Computed values

1. Bi2TaO5Br [C2/m]: r2SCANh formation energy -1.8 eV per atom
2. La3PbTe3 [C2, No. 5]: r2SCAN+rVV10 formation energy -1.6 eV per atom
3. NiCrO4 [Cmcm]: r2SCAN largest local moment 1.57 μ_B, μ_0M 0.00 T, energy advantage of parallel spin alignment over the best alternative arrangement -15 meV per magnetic atom
4. Ta2LaNaO7 [I-4m2, No. 119]: HSE06 magnetization M 0.0 μB/atom
5. WSe2 [P-6m2], start: r²SCAN: GW (G0W0@r2SCAN) calculated E_gap 1.9 eV; vs measured: WSe2 (P-6m2): optical gap 1.66 eV (film, 1 layer, 300 K, micro-photoluminescence)
6. LuMnO3 [Pnma]: r2SCAN largest local moment 3.23 μ_B, μ_0M 0.00 T, energy advantage of parallel spin alignment over the best alternative arrangement -5 meV per magnetic atom; vs measured: ordered moment 3.37 μB (for Mn, 8 K, neutron powder diffraction)
7. BiCaNaI6 [P312, No. 149]: vdW-DF-cx volume 41 Å³ per atom
8. CH3NCl5 [P-3m1]: r2SCAN+D4 mass per unit volume 1.62 g cm⁻³, formation energy with respect to competing phases 156 meV per atom